{"formula": "LiNbRhGa", "sg": "F-43m", "xc": "PET-OMat-S (machine-learned potential)", "remark": "without LO-TO splitting", "top zone-centre optical mode [cm⁻¹]": 420}
{"formula": "Y3Ru2Ni", "sg": "P4/mmm", "case": "+1% biaxial strain in the (110) plane", "xc": "DFT (PBEsol)", "remark": "without LO-TO splitting", "top zone-centre optical mode [cm⁻¹]": 219}
{"formula": "tetragonal Ga7PSb6", "sg": "I-4m2, No. 119", "xc": "DFT-LDA", "remark": "doubtful: it includes the strain energy of another functional's geometry", "formation enthalpy [eV atom⁻¹]": -0.13}
{"formula": "trigonal InGa5P5Sb", "sg": "P3m1, No. 156", "case": "(0001)-plane biaxial strain: +2.4%", "xc": "GFN1-xTB (tight binding)", "ΔE vs. the undeformed cell [meV atom⁻¹]": 11.65, "average of the two in-plane principal stresses (tension taken as positive) [GPa]": 3.098}
{"formula": "orthorhombic CdZn4Se4Te", "sg": "Imm2, No. 44", "xc": "DFT (PBEsol)", "remark": "doubtful", "mh* (harmonic average over directions) [m0]": 0.530}
{"formula": "tetragonal tungsten trioxide", "sg": "P4/nmm, No. 129", "case": "(100)-plane biaxial strain: -2.4%", "xc": "hybrid DFT (HSE06)", "lattice constant c [angstrom]": 3.884, "density [g/cc]": 7.144, "average nearest-neighbor distance ⟨dNN⟩ [angstrom]": 1.807, "smallest first-neighbour distance of tungsten [angstrom]": 1.732, "longest W bond length in the first coordination shell [angstrom]": 1.881, "lattice strain Δd/d0 of the (100) planes [%]": 1.981, "observed": "unstrained WO3 (P21/c): density 7.16 g/cm³ (specific gravity); unstrained WO3 (P4/nmm): a = 5.303, c = 3.935 Å (diffraction)"}
{"formula": "Cs3LaY2S6", "sg": "Cm", "case": "on the lattice of Cs3LaSc2S6", "xc": "DFT (r2SCAN)", "static εr": 10.8}
{"formula": "trigonal BaMgAsH", "sg": "P3m1, No. 156", "xc": "DFT (PBEsol)", "elastic stiffness coefficient c13 [GPa]": 24.30, "elastic stiffness coefficient c33 [GPa]": 36.69, "elastic stiffness coefficient c44 [GPa]": 36.37, "isotropic Poisson ratio (VRH)": 0.216, "polycrystalline P-wave velocity [km/s]": 4.135, "transverse sound velocity vt of the polycrystalline aggregate [km/s]": 2.489}